Formula & Space group & System & Theory & Remark & Result & experiment \\
\hline
ordered Cs0.25K0.75Cl & R-3m & uniaxial [11-20] strain of -2.4% & PBE+D3(BJ) & - & hole mass (harmonic mean over directions) 1.861 m_e & - \\
Ta2CS & Amm2 & - & PBEsol & - & lattice constant a 6.129 Å; lattice constant b 9.443 Å; lattice constant c 5.893 Å; density 11.86 g/cm³; mean distance to the nearest neighbour 2.176 Å & - \\
antiperovskite Mn3GaC & Pm-3m & spins alternating (111) planes & PW91 & - & volume 11.5 Å³/atom & Mn3GaC (Pm-3m): volume 11.83 Å³/atom (diffraction) \\
Cr3MoSi4 & R3 & - & MACE-MPA-0 (machine-learned potential) & - & volume 13.2 Å³/atom & - \\
Pb2Co2RuMn & P-3m1 & uniaxial [1-100] strain of -0.75% & PBEsol & - & magnetic moment 0.92 μB/atom & - \\
rhombohedral BiFeO3 & R3c & +0.75% biaxial strain in the (0001) plane & SevenNet-l3i5 (machine-learned potential) & - & energy relative to the unstrained cell 1.200 meV/atom; mean in-plane stress, positive in tension 1.971 GPa & - \\
MnFe3Ni4 & P2/m & -0.75% biaxial strain in the (001) plane & PBEsol & - & magnetic moment 1.44 μB/atom & - \\
delafossite InCuO2 & - & (10-10) biaxial strain, ε = +0.5% & PBEsol & - & energy relative to the unstrained cell 0.539 meV/atom; mean in-plane stress, positive in tension 1.327 GPa & - \\
HfSeS & P-3m1 & - & LDA & doubtful: the gap is so narrow that the bands may be crossed or inverted & computed smallest direct gap 0.865 eV & - \\
InAuLi2 & F-43m & pressurized to 5 GPa & r²SCAN+SOC & - & density of states within about 0.2 eV of the Fermi level 0.276 states/eV per atom; mean Fermi velocity 11.10 10⁵ m/s & - \\
Ru2SrAs2 & I4/mmm & - & PBEsol & without LO-TO splitting & highest zone-center phonon 281 cm-1 & - \\
ordered Si0.5Sn0.5 & P63mc & - & GFN1-xTB (tight binding) & - & shear modulus (Hill average) 22.48 GPa; Young's modulus (Hill average) 60.32 GPa; elastic constant C11 92.62 GPa; elastic constant C12 51.53 GPa; elastic constant C13 40.67 GPa; elastic constant C33 122.3 GPa & - \\